Computed values

Measurements on Cu2O (Pn-3m) at ambient pressure find a volume of 12.97 Å³/atom (diffraction).
Q: What does r2SCAN meta-GGA give for cuprite (Cu₂O) (at a pressure of 8 GPa)?
A: The V/N is 12 Å³/atom.

Q: What does PET-OMAD-S (machine-learned potential) give for rhombohedral Ta₂AlB₆ (R3̄m, No. 166)?
A: The V/N is 9 Å³/atom.

As measured, unstrained InN (P63mc) has a volume of 15.39 Å³/atom (diffraction).
Task: estimate the DFT (PBEsol) result for hexagonal InN (uniaxial strain ∥ [0001]: -1%).
Answer: V/N 15 Å³/atom

Measurements on NbC (Fm-3m) find a volume of 11.16 Å³/atom (diffraction).
Q: What does DFT (PBE) give for NbC (P63/mmc)?
A: The V/N is 11 Å³/atom.

Experiment gives BP (F-43m) at ambient pressure a volume of 11.77 Å³/atom (diffraction).
Q: What does DFT (PBE) give for zinc blende BP (F4̄3m, No. 216) (at a pressure of 10 GPa)?
A: The V/N is 11 Å³/atom.

As measured, unstrained Be (P63/mmc) has a volume of 8.11 Å³/atom (diffraction).
Task: estimate the DFT (PBEsol) result for hexagonal Be (P6₃/mmc, No. 194) (+0.75% (101̄0) biaxial strain).
Answer: V/N 8 Å³/atom

When Li (Fm-3m) is measured, the volume is 21.35 Å³/atom (diffraction).
Q: What does DFT (PBE) give for Li (Fm-3m)?
A: The V/N is 20 Å³/atom.

Task: estimate the DFT (PBEsol) result for trigonal CaBe₂P₂ (P3̄m1, No. 164).
Answer: V/N 16 Å³/atom